Task: estimate the HSE06 result for KGdS2 (R-3m, No. 166) (remark: doubtful: the k-points may have missed a band edge, or a crossing of bands).
Answer: calculated largest eigenvalue gap in the neighborhood of the Fermi level 3.259 eV and calculated energy separation between the highest filled and lowest empty states 3.259 eV
In experiments on KGdS2 (R-3m), the band gap is 3.76 eV (doped, band edge in photoluminescence excitation).

Task: estimate the AK13 result for neutral H at an interstitial site (H_i) in Lu2GeSiO7 (Cm, No. 8) (33-atom supercell).
Answer: total magnetization of the cell 1 μB and maximum spin magnetic moment on a single atom 0.337 μB

Q: What does r2SCAN give for the IrCu (101) surface (P4/nmm, No. 129) (10.1 Å thick)?
A: The density of states within about 0.2 eV of the Fermi energy is 0.913 states/eV per atom.

Task: estimate the HSE06 result for a neutral Ge-on-Si antisite defect (Ge_Si) (site 6 of 6) in ordered Sn0.1875Ge0.4375Si0.375 (Cm, No. 8) (supercell size: 48 atoms, reference: pure elements) (remark: doubtful: it includes the strain energy of another functional's geometry).
Answer: defect formation energy -0.08 eV